tin nitride (#159) was studied in GGA-PBE, where its lattice constant a equals 9.199 Å and its length of lattice vector c equals 6.654 Å.

ordered InP0.6Sb0.4 (#44) was studied in r2SCAN meta-GGA, where its lattice constant a equals 4.356 Å, its unit-cell edge length b equals 21.88 Å, its length of lattice vector c equals 6.129 Å, its D_calc equals 5.177 g/cm³, its mean distance to the closest neighbouring atom equals 2.608 Å and its shortest interatomic distance d_min equals 2.553 Å.

A Zr-for-Sc substitution (ZrSc) (site 2 of 2) in Sc2GaAlO6 (#146) (substitution level 1/8) was studied in GGA-PBE, where its lattice constant a equals 5.192 Å, its length of lattice vector c equals 13.77 Å, its avg. dopant–NN distance (6 neighbors) equals 2.134 Å and its relative change in volume per atom equals 1.900 %.

Within GGA-PBEsol, half-Heusler ZrCoBi is found to have a lattice constant a of 6.140 Å, a D_calc of 10.30 g/cm³, a mean distance to the closest neighbouring atom of 2.659 Å and a mean interatomic distance between bismuth and its 4 nearest neighbouring atoms of 2.659 Å. Experiment gives it a = 6.174 Å (polycrystal, X-ray diffraction).

Within GGA-PBEsol, Ga substituting for Al in Al2Cu (P-3m1) (1 in 18) is found to have a lattice constant a of 2.850 Å, a length of lattice vector c of 6.136 Å, an avg. dopant–NN distance (12 neighbors) of 2.765 Å and a relative change in volume per atom of 0.012 %.

Within GGA-PBEsol, Fe substituting for Ti in rhombohedral BaTiO3 (R3m) (under -3% of biaxial strain in the (0001) plane, 1 in 7) is found to have a lattice constant a of 5.488 Å, a length of lattice vector c of 6.921 Å, an avg. dopant–NN distance (6 neighbors) of 1.910 Å and a relative change in volume per atom of -1.214 %.

A Si-for-N substitution (SiN) in GaAlNP (#25) (12.5% Si-doped) was studied in GGA-PBEsol, where its lattice constant a equals 3.556 Å, its unit-cell edge length b equals 3.587 Å, its length of lattice vector c equals 4.928 Å, its avg. dopant–NN distance (4 neighbors) equals 2.435 Å and its relative change in volume per atom equals 4.278 %.

Within GGA-PBEsol, ordered Ge1.5Si1.5N4 (#166) is found to have a lattice constant a of 5.633 Å and a length of lattice vector c of 13.88 Å.

Within GGA-PBE, GaBSb2 (#160) is found to have a lattice constant a of 4.044 Å, a length of lattice vector c of 20.20 Å, a D_calc of 5.643 g/cm³, a mean distance to the closest neighbouring atom of 2.397 Å and a shortest interatomic distance d_min of 2.289 Å.

Within PBE+D3(BJ), Au2WS4 (#111) is found to have a lattice constant a of 5.713 Å, a length of lattice vector c of 5.150 Å, a D_calc of 6.976 g/cm³, a mean distance to the closest neighbouring atom of 2.330 Å and a mean layer spacing of 5.150 Å.

Within GGA-PBE, a Si-for-P substitution (SiP) in ordered GaP0.25As0.75 (#38) (substitution level 1/4) is found to have a lattice constant a of 4.026 Å, a unit-cell edge length b of 8.066 Å, a length of lattice vector c of 11.37 Å, an avg. dopant–NN distance (4 neighbors) of 2.412 Å and a relative change in volume per atom of 0.506 %.

Within GGA-PBEsol, Mg3Ni20B6 (#225) is found to have a lattice constant a of 10.45 Å. As measured, it has a = 10.569 Å (C6Cr23 type).

Within r2SCAN meta-GGA, a N-for-O substitution (N_{O}) (site 10 of 10) in TaNbV2O10 (#6) (10% N-doped) is found to have a lattice constant a of 3.943 Å, a unit-cell edge length b of 3.715 Å, a length of lattice vector c of 12.49 Å, a mean separation between the doped site and its nearest neighbour (NN) of 1.690 Å and a relative change in volume per atom of 0.391 %.

Within GGA-PBE, an I-for-Cl substitution (ICl) in thallium chloride (#225) (substitution level 1/16) is found to have a lattice constant a of 6.573 Å, an avg. dopant–NN distance (6 neighbors) of 3.428 Å and a relative change in volume per atom of 2.078 %.

A C-for-P substitution (CP) in CaCd2P2 (#164) (substitution level 1/12) was studied in GGA-PBEsol, where its lattice constant a equals 4.195 Å, its length of lattice vector c equals 6.927 Å, its avg. dopant–NN distance (7 neighbors) equals 2.555 Å and its relative change in volume per atom equals -2.358 %.

Mg4AsBr3Cl2 (P31m) was studied in r2SCAN meta-GGA, where its lattice constant a equals 7.494 Å and its length of lattice vector c equals 5.431 Å.